We ran HSEsol on tetragonal Sn4CuAu4 (space group I-42m) and found that its DOS near EF (about ±0.2 eV) is 0.384 states/eV per atom. We ran SG4 on hexagonal SnCdCa (space group P6_3/mmc) and found that its formation enthalpy is -0.51 eV atom⁻¹. We ran PET-OMat-S+D3(BJ) (machine-learned potential) on rhombohedral ScBiCl6 (space group R-3) and found that its polycrystalline shear modulus in the Voigt-Reuss-Hill approximation is 16.31 GPa, its E_VRH is 40.78 GPa, its stiffness matrix element C11 is 46.47 GPa, its stiffness matrix element C12 is 12.55 GPa, its stiffness matrix element C13 is 20.17 GPa and its stiffness matrix element C33 is 47.39 GPa. We ran r2SCAN+rVV10 on cubic tungsten disulfide (WS2) (space group Pa-3) and found that its shear sound speed (polycrystalline) is 2.830 km s⁻¹ and its θD from elastic constants is 367.2 K. In the lab, WS2 (2M (monoclinic, 1T' layers), C2/m) shows a Debye temperature of 213.4 K (powder, calorimetric, heat capacity).